Calculated properties

Calculations on Mg2HfTiO6 (I4mm) with mBJ (remark: doubtful) yield a hole effective mass (harmonic mean over directions) of 2.286 mₑ.

Calculations on spinel Y2CdS4 (-3% biaxial strain in the (001) plane) with PBEsol yield a hole effective mass (harmonic mean over directions) of 0.488 mₑ, an elastic strain energy of 10.39 meV per atom and a mean in-plane stress σ_∥ (positive = tensile) of -2.276 GPa.

Calculations on monoclinic Ge4S2SeTe (No. 6) with rev-vdW-DF2 yield a hole effective mass (harmonic mean over directions) of 0.297 mₑ.

With PBE, we obtain for Sc2AlGaO6 (R3) (+2.4% biaxial strain in the (0001) plane) a hole effective mass (harmonic mean over directions) of 0.984 mₑ, an elastic strain energy of 14.50 meV per atom and a mean in-plane stress σ_∥ (positive = tensile) of 9.322 GPa.

Calculations on a 2D form of GaSe with PBEsol yield a hole effective mass (harmonic mean over directions) of 0.423 mₑ.

Calculations on SiO2 (P6222) (+2% uniaxial strain along [0001]) with GLLB-SC (remark: doubtful) yield a hole effective mass (harmonic mean over directions) of 2.475 mₑ.

With PBE+D4, we obtain for trigonal InGa3S4 (No. 156) a hole effective mass (harmonic mean over directions) of 0.360 mₑ.

Calculations on orthorhombic LiMnO2 (No. 70) (-2.25% biaxial strain in the (001) plane) with PBEsol yield a hole effective mass (harmonic mean over directions) of 1.963 mₑ, a largest atomic spin magnetic moment of 3.402 Bohr magnetons, an elastic strain energy of 8.924 meV per atom and a mean in-plane stress σ_∥ (positive = tensile) of -7.100 GPa. Measurements on unstrained LiMnO2 (Pmmn) find an ordered moment of 3.69 μB (for Mn, 11 K, neutron powder diffraction).